Calculated properties

Hf3Zr3CN5 (space group No. 157)
functional: PET-MAD-S 1.6 (machine-learned potential)
polycrystalline shear wave velocity: 3.976 km s⁻¹
Debye temperature ΘD from the average sound velocity: 573.3 K

zinc-blende BeSe (space group F-43m), As substituting for Se, 1 in 27
functional: DFT-PBEsol
energy of substitution: 2.54 eV

CoNi (space group R-3m), (11-20) surface, 7.3 Å film
functional: r²SCAN+rVV10
remark: doubtful: it includes the strain energy of another functional's geometry
surface energy σ: 2.84 J m-2

KLaAl8 (space group C2/m)
functional: DFT-PBE
unit-cell edge length a: 12.17 Å
unit cell dimension b: 4.428 Å
unit-cell parameter c: 8.860 Å

Ti2AlN (space group P63/mmc), neutral H interstitial, 32-atom cell
functional: DFT-r2SCAN
DOS within ~0.4 eV of EF: 0.415 states/eV per atom

TaS2 (space group No. 166), ultrathin sheet, 4-layer stack
functional: DFT (LDA)
workfunction: 5.34 eV
experimental value: TaS2 (P63/mmc): work function 5.6 eV

HfZrCN (space group No. 160), B incorporated on the C sublattice, 1 of 7 replaced
functional: MACE-MPA-0 (machine-learned potential)
energy of substitution: 1.14 eV

infinite-layer CaCuO2, Y incorporated on the Ca sublattice, 1 of 8 replaced
functional: DFT-PBE
DOS within ~0.4 eV of EF: 0.173 states/eV per atom

CdMnS2 (space group No. 160), (11-20) facet, 4.1 Å thin film
functional: DFT-PBEsol
remark: not the ground state
largest on-site spin moment: 4.160 μ_B

InAlN2 (space group I-42d), neutral In vacancy, 32-atom cell
functional: DFT-PBEsol
remark: doubtful: the cell, or its vacuum, may be too small for this result
calculated largest spacing between adjacent energy levels near the Fermi level: 0.328 eV
calculated ε(lowest unoccupied) − ε(highest occupied): 0.000 eV
experimental value: Al0.5In0.5N (alloy, wurtzite, P63mc): optical gap 2.56 eV (film, sputtered on sapphire, degenerate n-type 10^20-10^21 cm-3, Burstein-Moss shifted)

Si4GeC3 (space group No. 215), In incorporated on the Si sublattice, 1 of 16 replaced
functional: DFT-PBE
remark: doubtful
energy of substitution: 1.73 eV

TlGaTe2 (space group I4/mcm), (101) surface, 5.3 Å film
functional: DFT-PBEsol
ionization potential: 4.87 eV

In2GaAlO6 (space group No. 187), Zr incorporated on the In sublattice, 1 of 6 replaced
functional: DFT-PBE
unit-cell edge length a: 3.353 Å
unit-cell parameter c: 12.03 Å
average distance from the dopant site to its 6 nearest neighbors: 2.164 Å
change in cell volume per atom: 0.874 %

MgY2 (space group No. 155), neutral Mg vacancy, Y-rich case, periodic cell with 24 atoms
functional: DFT (LDA)
remark: doubtful: it includes the strain energy of another functional's geometry
formation enthalpy: 1.70 eV

RuAs4 (space group P21/c)
functional: DFT-HSE06
calculated smallest valence-to-conduction band gap at the same k-point: 0.967 eV

CoNiGeSi (space group No. 26), (010) facet, 11.8 Å thin film
functional: AM05
workfunction: 3.96 eV

Al2AsSb (space group R3m), neutral H interstitial, 28-atom cell, from the pure elements
functional: MACE-MPA-0+D3(BJ) (machine-learned potential)
formation enthalpy: 0.70 eV

MgZnSn2O6 (space group No. 146), Al incorporated on the Zn sublattice, 1 of 4 replaced
functional: PBEsol+D3(BJ)
energy of substitution: -2.43 eV

Sc3In2GaN6 (space group No. 10)
functional: DFT-PBE
remark: doubtful: it includes the strain energy of another functional's geometry
enthalpy of formation: -0.78 eV atom⁻¹

ZrNb3C2N2 (space group No. 156)
functional: DFT-r2SCAN
DOS within ~0.2 eV of EF: 0.369 states/eV per atom

m-ZrO2, (010) facet, 5.2 Å thin film
functional: DFT (LDA)
ionization potential: 4.24 eV

α-GeSe (space group No. 62), ultrathin sheet, 4-layer stack
functional: HSE06@PBE
calculated band gap Eg: 1.31 eV
experimental value: GeSe (Pnma): band gap 1.26 eV (nanostructure, 4 layers, diffuse reflectance)

Hf3WAl2C2 (space group No. 156), Si incorporated on the C sublattice (next to 3 Hf and 3 W), 25% Si doping
functional: revPBE
DOS within ~0.4 eV of EF: 0.408 states/eV per atom

Ga2AlP3 (space group No. 44), (010) facet, 17.5 Å thin film
functional: PET-OMat-S (machine-learned potential)
surface energy σ: 0.74 J m-2

YBi2O4Br (space group No. 123), Se incorporated on the Br sublattice, 1 of 4 replaced
functional: DFT-HSE06
remark: doubtful: the moment doesn't fit the electron count, so bands are partly filled on this k-mesh
calculated largest spacing between adjacent energy levels near the Fermi level: 1.497 eV
calculated ε(lowest unoccupied) − ε(highest occupied): 0.000 eV
net spin magnetisation per cell: 0.500 μ_B
largest on-site spin moment: 0.316 μ_B

galaxite (MnAl2O4), neutral O vacancy, relative to the pure elements, supercell of 28 atoms
functional: DFT-r2SCAN
remark: doubtful
formation enthalpy: 6.56 eV

LaYAl2O6 (space group No. 155), Cd incorporated on the Al sublattice, 1 of 8 replaced
functional: DFT-PBEsol
net spin magnetisation per cell: 0.999 μ_B

Ti4Ge2Ni5Si (space group C2)
functional: optB88-vdW
remark: doubtful: it includes the strain energy of another functional's geometry
enthalpy of formation: -0.38 eV atom⁻¹

CrNi3 (space group No. 139), (100) facet, 5.2 Å thin film
functional: DFT-PBEsol
remark: not the ground state
DOS within ~0.2 eV of EF: 1.505 states/eV per atom
spin polarization near the Fermi level: 28.94 %
largest on-site spin moment: 2.593 μ_B

BiSb3Se2Te4 (space group Pm), sheet, 1 layer
functional: PBE+D3(BJ)
enthalpy of formation: -0.10 eV atom⁻¹

TiSnS4 (space group No. 164), Sb incorporated on the Ti sublattice, 1 of 4 replaced
functional: DFT-PBE
remark: doubtful
net spin magnetisation per cell: 0.000 μ_B
largest on-site spin moment: 0.000 μ_B

VSnO4 (space group Cmmm), (100) surface, 9.7 Å film
functional: DFT-PBEsol
average nearest-neighbour interatomic distance: 1.908 Å
height difference between the highest and lowest nuclei in the film: 9.258 Å
min. internuclear distance: 1.783 Å